Computed values

Task: estimate the PET-MAD-S 1.6 (machine-learned potential) result for Ti$_{2}$HfCN$_{2}$ (space group Imm2).
Answer: volume 10.6 Å³ per atom

Q: What does PBEsol give for intermetallic FePt$_{3}$ (space group P4/mmm) (biaxially strained by +0.5% in the (001) plane)?
A: The density of states within about 0.4 eV of the Fermi level is 0.947 states/eV per atom, the largest spin moment on one atom is 3.233 μB, the energy relative to the unstrained cell is 0.687 meV/atom and the mean in-plane stress, positive in tension is 1.507 GPa.
As measured, unstrained FePt3 (Pm-3m) has an ordered moment of 3.3 μB (for Fe).

Task: estimate the SevenNet-0 (machine-learned potential) result for Ca$_{2}$Br$_{3}$I (space group P-6m2).
Answer: energy of formation -1.95 eV per atom

Q: What does PBE give for rutile germanium(IV) oxide (biaxially strained by +2.25% in the (001) plane)?
A: The volume is 10.1 Å³ per atom.
Measurements on unstrained GeO2 (P42/mnm) find a volume of 9.22 Å³/atom (diffraction).

Q: What does PBEsol give for lithium indate (space group I4$_{1}$/amd) ((001) biaxial strain, ε$_{∥}$ = +3%, ε$_{⊥}$ = 0)?
A: The lowest optical phonon at the zone centre (negative if imaginary) is 123.7 cm⁻¹, the mean electronic relative permittivity is 4.569, the long-wavelength refractive index (mean over directions) is 2.138 and the birefringence (extraordinary less ordinary index) is -0.019.

Q: What does LDA give for Heusler MnPd$_{2}$Sb?
A: The net moment is 1.06 μB per atom.
Experimentally, it has a saturation moment per atom of 1.1 μB (L2_1 Heusler).

Task: estimate the revTPSS result for a 2D form of GeSb$_{2}$S$_{4}$ (remark: doubtful).
Answer: ionization potential 5.00 eV

Q: What does LDA give for Li2O (space group Pn-3m)?
A: The mean electron mass is 0.54 electron masses.

Task: estimate the B3LYP result for Zn$_{2}$TeS (space group Cm).
Answer: computed band gap 2.75 eV
Experiment gives ZnS0.5Te0.5 (alloy) a band gap of 2.36 eV.

Task: estimate the PBE+rVV10L result for AuCuCd₂Pb₂ (space group F222) (remark: doubtful).
Answer: density of states within about 0.2 eV of the Fermi level 0.350 states/eV per atom

Q: What does LAK give for ScIn3O6 (space group R3) (-0.8% biaxial strain in the (0001) plane) (remark: doubtful)?
A: The hole mass (harmonic mean over directions) is 2.224 m_e.

Q: What does r2SCAN give for BiCr$_{2}$FeO$_{6}$ (bismuth chromium iron oxide) (space group R3)?
A: The net moment is 0.10 μB per atom.